We ran GGA-PBEsol on a nickel-on-silicon substitution (next to 6 Co, 1 Pt and 6 Si) in Co$_{3}$PtSi$_{4}$ [R3, #146] (dopant: Ni, 12.5%) and found that its unit cell dimension a is 6.287 Å, its c-axis lattice parameter is 8.054 Å, its average distance from the impurity site to the 13 nearest atoms is 2.581 Å and its relative change in volume per atom is 0.231 %.
When the (11-20) surface of NaSbSSe [R3m] (6.1 Å film) is calculated with GGA-PBE, the average nearest-neighbour interatomic distance is 2.595 Å, the distance between the top and bottom atomic planes of the slab is 4.095 Å and the separation of the closest pair of atoms is 2.343 Å.
We ran PET-OMat-S (machine-learned potential) on rhombohedral lanthanum aluminum oxide [R-3c, #167] and found that its volume per atom is 11 Å3/atom. When it is measured, the volume is 10.85 Å³/atom (diffraction).
We ran DFT-LDA on a sheet of MgSn5O6 [Pm] (2 layers) (remark: doubtful) and found that its ionization potential is 4.5 eV.